Computed values

GGA-PBEsol gives the (100) surface of Sc6TcPd5 (space group Cmmm) a work function of 3.87 eV.

r2SCAN+rVV10 gives ThOTe (thorium oxide telluride) (space group P4/nmm) (remark: no self-trapped carrier was found) an electron self-trapping energy of 0.00 eV and a self-trapping energy E_ST of an electron polaron on a metal or metalloid atom of 0.00 eV.

r²SCAN gives LiGd5 intermetallic (space group Pmma) a bulk modulus B of 32 GPa.

G₀W₀@r2SCAN, before the exciton gives barium strontium zirconium oxide (BaSrZr2O6) (space group P4/mmm) a calculated G₀W₀ quasiparticle gap (excitonic effects neglected) of 5.37 eV.

the study of a defect (r2SCAN+rVV10, against HSE06's band edges) predicts that an As substitutional on Se (As_Se) in SiSe2 (silicon(IV) selenide) (space group Ibam) has an E_form (mid-gap Fermi level, growth conditions favoring the defect) of 1.12 eV.

r²SCAN predicts that silver niobium oxide (AgNb3O8) (space group P2_1/c) has a density of 5.67 g cm⁻³, a decomposition energy ΔE_d (compound minus competing phases) of -1 meV atom⁻¹ and a crystal binding energy relative to isolated atoms of 6.30 eV atom⁻¹.

an optimally tuned hybrid (PBE-based, with a spin-orbit correction) predicts that magnesium hafnium oxide (Mg6HfO8) (space group Fm-3m) has an excess of the minimum direct energy gap over E_g as predicted by the optimally tuned hybrid of 0.02 eV.

r²SCAN predicts that GdNi2P2 (space group I4/mmm) has a bulk modulus B of 152 GPa.

r²SCAN gives a neutral Sc-site vacancy (V_Sc) in orthorhombic lanthanum scandium oxide a M_tot(with vacancy) − M_tot(pristine) of 1 μ_B.

the study of adsorption in the RPA (on RPBE's orbitals and structures) gives the (001) face of erbium copper antimonide (Er2CuSb4) (space group P-4m2) a RPA energy of atop CO relative to its most stable non-atop site of -0.12 eV.

the study of adsorption in the RPA (on RPBE's orbitals and structures) gives the (101) surface of DyRhH2 (space group P4/mmm) a RPA energy of atop CO relative to its most stable non-atop site of 0.12 eV.

r²SCAN gives barium tin oxide (Ba4Sn3O10) (space group I4/mmm) (treated as non-magnetic) a density of 6.91 g cm⁻³ and a crystal binding energy relative to isolated atoms of 5.25 eV atom⁻¹.

r2SCAN+rVV10 predicts that copper magnesium aluminum selenide (CuMg2AlSe4) (space group Pmn2_1) has a density of 3.99 g cm⁻³, a decomposition energy ΔE_d (compound minus competing phases) of 28 meV atom⁻¹ and a crystal binding energy relative to isolated atoms of 3.87 eV atom⁻¹.

HSE gives Sr3CdGa8(SeO3)16 (space group P1) an enthalpy of formation of -1.31 eV atom⁻¹.

r²SCAN gives Bi2Ge2O7 (space group C2/m) a density of 6.91 g cm⁻³, a decomposition energy ΔE_d (compound minus competing phases) of 48 meV atom⁻¹ and a crystal binding energy relative to isolated atoms of 4.51 eV atom⁻¹.

vdW-DF-cx gives RhAs2 (rhodium diarsenide) (space group P2_1/c) an enthalpy of formation of -0.51 eV atom⁻¹.

HSE gives Sn3O4 (tritin tetraoxide) (space group P2_1/c) a calculated band gap E_g of 2.76 eV. Measurements on Sn3O4 (P21/c) find a band gap of 2.46 eV (powder, nanostructure, UV-vis diffuse reflectance).

r²SCAN gives TbAsTe (space group Pnma) a G of 40 GPa and an E of 99 GPa.

HSE gives CdZn3S4 (space group I-42m) a net magnetization of 0.00 μB per atom.

r2SCAN+rVV10 predicts that Ti2Zn2In intermetallic (space group P4/m) has a density of 6.89 g cm⁻³, a decomposition energy ΔE_d (compound minus competing phases) of 86 meV atom⁻¹, a crystal binding energy relative to isolated atoms of 3.37 eV atom⁻¹ and a total DOS at the Fermi energy of 0.43 per eV per atom.

r2SCAN+rVV10 predicts that the (10-1) face of scandium hafnium sulfide (ScHf3S6) (space group C2/m) has a surface energy per unit area of 0.78 J/m2.

r2SCAN+U predicts that a neutral O vacancy in Ni2FeSbO6 (space group R3) (O-rich) has an energy of formation of 3.78 eV.

GGA-PBEsol predicts that NaBa7(O2)8 (space group I4mm) has a mean atomic volume of 15.9 Å^3/atom.

r²SCAN predicts that the (0001) face of magnesium titanium oxide (Mg2Ti3O8) (space group P6_3mc) (remark: may be polar) has a surface energy per unit area of 1.15 J/m2.

an estimate of Ce³⁺'s light (r2SCAN+U ΔSCF and a learned potential's force constants, scaled to measurement) predicts that lanthanum aluminum sulfide (La9Al5S21) (space group P6_3) has an estimated E_em (Ce³⁺, 5d→4f) of 2.50 eV.

r²SCAN predicts that the (21-30) face of yttrium platinum boride (YPt2B) (space group P6_222) has a surface energy per unit area of 1.83 J/m2.

r²SCAN predicts that BSe (boron monoselenide) (space group R-3m) has a conduction-band density of states effective mass of 1.54 m_0, a hole density-of-states effective mass of 1.09 m_0, a minimum energy separation to the next conduction band for states near the CBM of 0.60 eV, a lightest principal electron mass of 0.32 m_0, a maximum directional electron effective mass of 0.56 m_0 and an abs(E_c↑ − E_c↓) of 0.00 eV.

RPBE predicts that the (010) surface of V2Mn3Ga (space group Cmmm) (remark: relaxed again to a volume 8% smaller than its try's) has a H adsorption energy (RPBE) of -0.76 eV, an OH adsorption energy using the revised PBE functional of Hammer, Hansen and Nørskov of -1.43 eV and a relative adsorption energy E_ad(H) − E_ad(OH) at the RPBE level of 0.66 eV.

r²SCAN predicts that magnesium zinc germanide (MgZnGe) (space group Pnma) has a net magnetization of 0.00 μB per atom.

r²SCAN gives radium cobalt oxide (RaCoO2) (space group Cmcm) (remark: the magnetic order is undecided) a net magnetization of 0.00 μB per atom.

r²SCAN gives D022 NbPd3 (space group I4/mmm) a G of 87 GPa and an E of 229 GPa.

r²SCAN gives Hf2NbIn intermetallic (space group P4/mmm) a mean atomic volume of 20.9 Å^3/atom.